DFT results

HSE06@PBE run on ordered Ge1.5Si1.5N4 in Imm2, orthorhombic, -4.5% [100] uniaxial strain, lateral dimensions fixed finished: theoretical E_g (direct) = 3.668 eV
HSE06@PBE run on ordered Ge0.5Si0.5O2 in Cmmm, orthorhombic, at a pressure of 2 GPa finished: theoretical E_g (direct) = 4.745 eV
hybrid DFT (HSE06) run on TiSiO4 in F-43m finished: theoretical E_g (direct) = 5.928 eV
PBE0@PBE run on ordered W0.5Mo0.5O3 in Pm, monoclinic, +2% equibiaxial strain in (001), other strain components zero finished: theoretical E_g (direct) = 4.885 eV
DFT-PBEsol run on B3 magnesium monoxide finished: theoretical E_g (direct) = 3.500 eV; vs experiment: MgO (Fm-3m): band gap 7.7 eV (approximate)
PBE+D3 run on demicheleite-(Br) (bismuth thiobromide), -4.5% (100) biaxial strain finished: theoretical E_g (direct) = 1.894 eV; vs experiment: BiSBr (Pnma): smallest direct gap 2.25 eV (nanostructure, optical absorption)
LAK run on Tl3VSe4 in I-43m, -1.5% biaxial strain in the (001) plane finished: theoretical E_g (direct) = 1.759 eV
HSE06+D3(BJ)-ATM run on 6H-barium metatitanate, +1% strain applied along the [1-100] axis finished: theoretical E_g (direct) = 3.238 eV; vs experiment: unstrained BaTiO3 (tetragonal, P4mm): smallest direct gap 3.05 eV (single crystal, 298 K, from k^2 extrapolation, optical absorption edge)
GFN1-xTB (tight binding) run on ordered Ge0.375Si0.625 in Cm, monoclinic, +1% strain applied along the [100] axis finished: theoretical E_g (direct) = 0.604 eV
hybrid DFT (HSE06) run on CdHgZnTe3 in P3m1, trigonal finished: theoretical E_g (direct) = 0.503 eV
PBE+D3 run on cubic Rb3Bi in Fm-3m, cubic (remark: doubtful: the gap is so narrow that the bands may be crossed or inverted) finished: theoretical E_g (direct) = 0.165 eV
GW (G₀W₀@PBE) run on Ge2SbAsTe5 in P3m1, trigonal (remark: doubtful: the step to a band edge, which was taken from another method's bands, may not hold here) finished: theoretical E_g (direct) = 0.328 eV
rev-vdW-DF2 run on GeSb2Se4, freestanding sheet, biaxial in-plane strain ε = -0.75% finished: theoretical E_g (direct) = 0.442 eV
HSE06@PBE run on K2Se in Fm-3m, on the lattice of K2Te finished: theoretical E_g (direct) = 2.525 eV
HSE06@PBE run on Cs2PbCdCl6 in P4/mmm, tetragonal, +1% (001) biaxial strain finished: theoretical E_g (direct) = 3.122 eV
HSE06@PBE run on In3GaAl2N6 in Cm, monoclinic, -1.2% (001) biaxial strain finished: theoretical E_g (direct) = 1.986 eV
DFT (LDA) run on h-boron nitride, +3% strain applied along the [0001] axis finished: theoretical E_g (direct) = 3.580 eV; vs experiment: BN (hexagonal (h-BN), P63/mmc): smallest direct gap 6.4 eV (film, 300 K, photocurrent spectroscopy)
HSEsol run on MgSnS2 in P4/nmm, tetragonal, at a pressure of 2 GPa finished: theoretical E_g (direct) = 1.759 eV
PBE0@PBE run on SrBaHf2O6 in P4/mmm, -0.8% biaxial strain in the (110) plane finished: theoretical E_g (direct) = 6.330 eV
HSE06@PBE run on cubic perovskite rubidium trifluorozincate in Pm-3m, cubic, +1% (111) biaxial strain finished: theoretical E_g (direct) = 6.923 eV
GW (G₀W₀@PBE) run on ordered GaP0.5As0.5 in Pmn2_1, orthorhombic finished: theoretical E_g (direct) = 1.836 eV; vs experiment: GaP0.5As0.5 (alloy, F-43m): smallest direct gap 2.04 eV (polycrystal, 1e+17 carriers per cm³, 300 K, electroreflectance)
WC run on InTe (indium(II) telluride), freestanding sheet, cell parameters taken from InSe finished: theoretical E_g (direct) = 1.725 eV
HSE06@PBE run on MgCd2ZnTe4 in I-4, -0.5% biaxial strain in the (001) plane finished: theoretical E_g (direct) = 1.821 eV
HSE06@PBE run on Ca3WO6 in R-3, +1% biaxial strain in the (0001) plane finished: theoretical E_g (direct) = 5.176 eV